DFT (r2SCAN) predicts that Mg₅Au₂Sn₂ (Cmce) has a width of the photon-energy range with hyperbolic dispersion of 0.00 eV and a mean ε2 over 800–2500 nm (interband only, no Drude term) of 68.
DFT (r2SCAN) predicts that TbDySi₂O₇ (C2) has a mean Bader basin volume V_Bader of Tb of 14.5 Å^3, a mean Bader basin volume V_Bader of Dy of 14.1 Å^3, a mean Bader basin volume V_Bader of Si of 2.8 Å^3 and a mean Bader basin volume V_Bader of O of 15.7 Å^3.
DFT (r2SCAN) gives FeB-type YPt (Pnma) a formation enthalpy of -1.35 eV atom⁻¹. Experiment gives YPt (Pnma) a formation enthalpy of -208 kJ/mol, or -1.078 eV/atom (powder, direct synthesis calorimetry at 1473 K).
r2SCAN+rVV10 predicts that BaSrPd (C2/m) has a ρλ figure of merit along the worst transport axis of 57.0 ×10⁻¹⁶ Ω m².
DFT (r2SCAN) gives cubic YSn₃ a mean Bader basin volume V_Bader of Y of 17.1 Å^3 and a mean Bader basin volume V_Bader of Sn of 28.8 Å^3.
DFT (r2SCAN) predicts that Sc2Nb4Al3C3 (C2/c) has an orbital-resolved DOS at E_F for Sc 3d (eV⁻¹ per Sc atom) of 0.79, an orbital-resolved DOS at E_F for Nb 4d (eV⁻¹ per Nb atom) of 0.83, an orbital-resolved DOS at E_F for Al 3p (eV⁻¹ per Al atom) of 0.22 and an orbital-resolved DOS at E_F for C 2p (eV⁻¹ per C atom) of 0.11.
r2SCAN+rVV10 predicts that Hg5Te4Se (R3m) has a mean net atomic charge of Hg from Bader analysis of 0.22 e, a mean net atomic charge of Te from Bader analysis of -0.16 e and a mean net atomic charge of Se from Bader analysis of -0.44 e.
r2SCAN+rVV10 shifted to the HSE06 gap gives C24H28O11S2 (C2) a direct optical absorption onset E_onset at 1 μm⁻¹ of 5.24 eV, a calculated blueshift of the absorption onset from the bandgap of 0.11 eV, a direct optical absorption onset E_onset at 10 μm⁻¹ of 5.37 eV, a direct optical absorption coefficient α at λ = 589 nm of 0.00 per μm and an ideal solar cell efficiency η (thickness L = 0.5 μm, direct absorption) of 0.0 %.
r2SCAN+rVV10 gives Ba₅Te₄Se (Immm) a shear modulus of elasticity of 19.4 GPa, a modulus of elasticity in tension of 48.9 GPa, a Poisson's ratio σ of 0.26, a crystal density of 5.08 g cm⁻³, a bulk modulus B of 33.6 GPa and a universal anisotropy index A^U of 1.5.
DFT (r2SCAN) gives Ba₂Ag₅Zn₄ (C2/m) a calculated E_g of 0.00 eV.
r2SCAN+rVV10 predicts that La6As3PS2 (C2/m) has an orbital-resolved DOS at E_F for La 5d (eV⁻¹ per La atom) of 0.46, an orbital-resolved DOS at E_F for La 4f (eV⁻¹ per La atom) of 0.070, an orbital-resolved DOS at E_F for As 4s (eV⁻¹ per As atom) of 0.001, an orbital-resolved DOS at E_F for As 4p (eV⁻¹ per As atom) of 0.071, an orbital-resolved DOS at E_F for P 3p (eV⁻¹ per P atom) of 0.068 and an orbital-resolved DOS at E_F for S 3p (eV⁻¹ per S atom) of 0.043.
DFT (r2SCAN) gives Mg₅Sn₆ (C2/m) a perceptual lightness L* of 85, a CIE 1976 a* coordinate of 4, a CIELAB b* of -4 and a chroma C* of 5.